{"compound": "triclinic Cu3NiV4O14", "space_group": "P1", "method": "r²SCAN", "remark": "doubtful", "directionally averaged hole effective mass (harmonic mean) [m0]": 3.423}
{"compound": "LaRh", "space_group": "P21/m", "method": "HSE06", "theoretical electronic band gap [eV]": 0.00}
{"compound": "rhombohedral LuCuO2", "space_group": "R-3m", "system": "point defect Zr_Lu, sublattice concentration 1/7", "method": "r²SCAN", "a-axis lattice constant [angstrom]": 3.436, "length of lattice vector c [angstrom]": 16.92, "mean dopant–neighbour distance over the 6 closest atoms [angstrom]": 2.192, "lattice volume change on a per-atom basis [%]": -0.352}
{"compound": "cubic Rb2KCoH6", "space_group": "Fm-3m", "system": "neutral point defect H_i, supercell size: 40 atoms", "method": "r²SCAN", "maximum host-atom displacement [angstrom]": 0.463}
{"compound": "triclinic BaIr8P4", "space_group": "P-1", "system": "point defect Te_P, sublattice concentration 1/8", "method": "LDA", "electronic density of states near the Fermi level (within about 0.4 eV) [states/eV per atom]": 0.461}
{"compound": "AuCu3-type USn3", "method": "HLE17", "remark": "not the ground state; doubtful", "spin polarization near EF [%]": 78.05, "largest on-site spin moment [μ_B]": 3.128}
{"compound": "rhombohedral Sn4S7O", "space_group": "R3m", "method": "PBEsol", "formation enthalpy [eV/atom]": -0.55}
{"compound": "beta-HgB4O7", "system": "point defect Al_Hg, sublattice concentration 1/4", "method": "PBEsol", "substitution energy [eV]": -3.55}
{"compound": "monoclinic Mg2GaGe", "space_group": "P21/m", "method": "PET-MAD-S 1.6 (machine-learned potential)", "formation enthalpy [eV/atom]": -0.18}
{"compound": "ZrNi5As", "space_group": "P4/mmm", "system": "neutral Ni vacancy (12-fold site), 28-atom cell", "method": "HSE12", "electronic density of states near the Fermi level (within about 0.4 eV) [states/eV per atom]": 0.271}
{"compound": "orthorhombic AuGa", "space_group": "Pnma", "system": "(110) slab, film 7.8 angstroms in thickness", "method": "PBEsol", "work function Φ [eV]": 4.40}
{"compound": "AlBN2", "space_group": "P3m1", "method": "PBEsol", "a-axis lattice constant [angstrom]": 2.851, "length of lattice vector c [angstrom]": 4.665, "crystallographic density Dx [g/cc]": 3.327, "mean nearest-neighbor separation [angstrom]": 1.641, "average nearest-neighbor distance around Al (CN = 4) [angstrom]": 1.823}
{"compound": "monoclinic In2GaSb3", "space_group": "C2/m", "system": "(110) slab, film 8.6 angstroms in thickness", "method": "HISS", "remark": "doubtful", "electronic density of states near the Fermi level (within about 0.2 eV) [states/eV per atom]": 0.232}
{"compound": "orthorhombic BaSi", "space_group": "Pnma", "measured": "BaSi (Cmcm): formation enthalpy = -100 kJ/mol (give or take 0.03, by Knudsen effusion)", "method": "HSE06", "remark": "doubtful: it includes the strain energy of another functional's geometry", "formation enthalpy [eV/atom]": -0.46}
{"compound": "trigonal ordered Mg0.5Zn1.5Y", "space_group": "P-3m1", "system": "point defect La_Y (site 3 of 3), sublattice concentration 1/12", "method": "PBEsol", "electronic density of states near the Fermi level (within about 0.4 eV) [states/eV per atom]": 0.527}
{"compound": "rhombohedral Y6UO12", "space_group": "R-3", "system": "point defect N_O (4-fold site), sublattice concentration 1/24", "method": "PBEsol", "net spin magnetic moment per cell [μ_B]": 1, "largest on-site spin moment [μ_B]": 0.614}
{"compound": "trigonal In2AlPSb2", "space_group": "P3m1", "system": "point defect Hg_In (site 3 of 4), sublattice concentration 1/16", "method": "r²SCAN", "remark": "doubtful: the moment doesn't fit the electron count, so bands are partly filled on this k-mesh", "net spin magnetic moment per cell [μ_B]": 0.615, "largest on-site spin moment [μ_B]": 0.081}
{"compound": "orthorhombic TiV2C2", "space_group": "Immm", "system": "(010) slab, film 4.0 angstroms in thickness", "method": "r²SCAN", "electronic density of states near the Fermi level (within about 0.2 eV) [states/eV per atom]": 0.749}
{"compound": "Ba5Al5Si", "space_group": "P-6m2", "system": "neutral Al vacancy (3-fold site), 44-atom cell", "method": "HSE12s", "remark": "doubtful", "electronic density of states near the Fermi level (within about 0.4 eV) [states/eV per atom]": 0.358}
{"compound": "triclinic Y3MnAlPS6", "space_group": "P1", "system": "middle dopant–dopant configuration", "method": "PBEsol", "remark": "not the ground state", "theoretical energy gap between occupied and unoccupied states [eV]": 0.000}
{"compound": "VRh", "space_group": "P4/mmm", "system": "Mo substituting for V, 1 in 16", "method": "r²SCAN", "a-axis lattice constant [angstrom]": 2.716, "length of lattice vector c [angstrom]": 3.653, "mean dopant–neighbour distance over the 12 closest atoms [angstrom]": 2.677, "lattice volume change on a per-atom basis [%]": 0.587}
{"compound": "monoclinic Sc4Sb2AsTe", "space_group": "P2/m", "system": "point defect Ga_Sc (next to 2 As, 3 Sb and 1 Te), sublattice concentration 1/16", "method": "PBEsol", "substitution energy [eV]": 2.80}
{"compound": "orthorhombic ZrSnTe4", "space_group": "Imma", "system": "(110) slab, film 8.4 angstroms in thickness", "method": "r²SCAN+SOC", "remark": "doubtful: it includes the strain energy of another functional's geometry", "surface energy [J m-2]": 0.22}
{"compound": "tetragonal Cu2CoGeS4", "space_group": "I-42m", "system": "point defect B_Ge, sublattice concentration 1/4", "method": "PBEsol", "remark": "not the ground state; doubtful: the moment doesn't fit the electron count, so bands are partly filled on this k-mesh", "electronic density of states near the Fermi level (within about 0.4 eV) [states/eV per atom]": 0.512, "spin polarization near EF [%]": -24.03, "net spin magnetic moment per cell [μ_B]": 9.883, "largest on-site spin moment [μ_B]": 1.814}